| formula | space group | measured | functional | result |
|---|---|---|---|---|
| In2AgCu | P-6m2 | - | PBEsol | formation energy 0.09 eV/atom |
| GaIn₅N₆ | P31m | - | r²SCAN | elastic Debye temperature 414.2 K |
| HfCuNaSe₃ | Pnma | HfCuNaSe3 (P21/m): band gap = 1.3 eV (powder, diffuse reflectance) | optB88-vdW | calculated smallest direct gap 0.435 eV |
| Sn₄P₃ | R3̄m | - | MACE-MPA-0 (machine-learned potential) | volume 23.7 Å³/atom |